First-principles data

ordered AlP0.5As0.5 (space group R3m) | GFN1-xTB (tight binding) | mean atomic volume 21.4 Å^3/atom
B6N5P (space group P-6m2) | rev-vdW-DF2 | mean atomic volume 10.2 Å^3/atom
Pb3In5 (space group C222) | PBEsol | electronic density of states near the Fermi level (within about 0.2 eV) 0.491 states/eV per atom
Ti2Ta2Co5Ni (space group P4mm), ε_[001] = -1%, uniaxial | PBEsol | electronic density of states near the Fermi level (within about 0.2 eV) 1.115 states/eV per atom | spin polarization around the Fermi energy -3.62 % | maximum site-projected spin moment 1.091 Bohr magnetons | energy difference ΔE with respect to the unstrained lattice 0.344 meV/atom | axial stress under uniaxial loading (tensile positive) -0.729 GPa
SnSSe (space group C2/m) | HSE06@PBE | calculated direct gap Eg,dir 1.702 eV
Zr2NiP (space group P2_1/m) | AM05 | electronic density of states near the Fermi level (within about 0.2 eV) 0.734 states/eV per atom
BaSrZrNbO6 (space group F-43m) | PBEsol | enthalpy of formation -3.18 eV per atom
antifluorite Na2Se, ε_[001] = -1%, uniaxial | HSE06@PBE | calculated Eg 2.85 eV
CrMn5GaGe (space group Amm2), shear strain of +5.4% between the [001] and [010] directions | PBEsol (remark: doubtful) | magnetic moment per atom 0.77 μ_B/atom
MnFeNi6 (space group P4/mmm), at p = 10 GPa | PBEsol | mean atomic volume 10.3 Å^3/atom
ordered Cs0.5Li0.5NbO3 (space group R3m) | PBEsol | electron effective mass m* 1.43 m₀
Hf2CN (space group P2/m) | optB86b-vdW | electronic density of states near the Fermi level (within about 0.4 eV) 0.226 states/eV per atom
ordered Ta0.25Nb0.75N (space group Cmmm) | RPBE | calculated Eg 0.00 eV
naquite (FeSi), at p = 16 GPa | PET-OMAD-S (machine-learned potential) (remark: without LO-TO splitting) | highest optical phonon frequency at Γ 516 cm-1 [measured: FeSi (cubic B20, P213) at ambient pressure: highest zone-centre phonon 454 cm⁻¹ (single crystal, 4 K, far-infrared reflectivity)]
BaZrCo2Zn8 (space group P-6m2), ferromagnetic order | PBE | electronic density of states near the Fermi level (within about 0.4 eV) 0.746 states/eV per atom | spin polarization around the Fermi energy -22.63 % | maximum site-projected spin moment 0.925 Bohr magnetons
ordered Cd0.75Hg0.25Te (space group P-43m) | LDA | Poisson's ratio from the Hill-averaged bulk and shear moduli 0.350 | aggregate compressional wave velocity VP 3.184 km s⁻¹ | transverse acoustic velocity vT in polycrystalline form 1.528 km s⁻¹ | Debye temperature ΘD from the average sound velocity 158.4 K
Sc2InY2N5 (space group Immm) | PET-MAD-S 1.6 (machine-learned potential) | enthalpy of formation -1.64 eV per atom
GeSi3 (space group P-4m2), +2.4% biaxial strain in the (100) plane | Tersoff (force field) | mean atomic volume 21.3 Å^3/atom
CoNi2Si6 (space group Immm), ε_biax = +2.25% in the (001) plane, all other strains zero | PBEsol | calculated Eg 0.00 eV
Mg2VO4 (space group Fd-3m), NSP calculation | LDA | unit cell dimension a 8.240 Å | theoretical density 3.883 g/cm3 | mean nearest-neighbour distance 1.871 Å [measured: Mg2VO4 (spinel, Fd-3m): a = 8.403 Å, density 3.66 g/cm³ (X-ray density)]
InBPAs (space group P3m1), (10-10) plane strained biaxially by -0.8% | LDA | mean atomic volume 18.3 Å^3/atom
ZrN (space group P6_3/mmc), (0001) plane strained biaxially by +3% | PBEsol | mean atomic volume 12.4 Å^3/atom [measured: unstrained ZrN (Fm-3m): volume 11.99 Å³/atom (diffraction)]
NiSb (space group F-43m) | LAK | calculated Eg 0.00 eV
ordered W0.5Mo0.5S2 (space group Cc) | GFN1-xTB (tight binding) (remark: doubtful: it relaxed to a cell whose proportions differ from the given one's by over 8%) | mean atomic volume 17.2 Å^3/atom